Computed values

r2SCAN run on AlB2-type HfB2 (P6/mmm) finished: volume = 9.9 Å³/atom; vs measured: volume = 9.90 Å³/atom (diffraction)
PBEsol run on orthorhombic platinum monogermanide finished: volume = 16.2 Å³/atom; vs measured: volume = 16.08 Å³/atom (diffraction)
MACE-MPA-0 (machine-learned potential) run on tetragonal Pd16SbPI2 (I-4, tetragonal) finished: volume = 17.2 Å³/atom
PET-MAD-S 1.6 (machine-learned potential) run on A15 Nb3Al (Pm-3n) finished: volume = 17.5 Å³/atom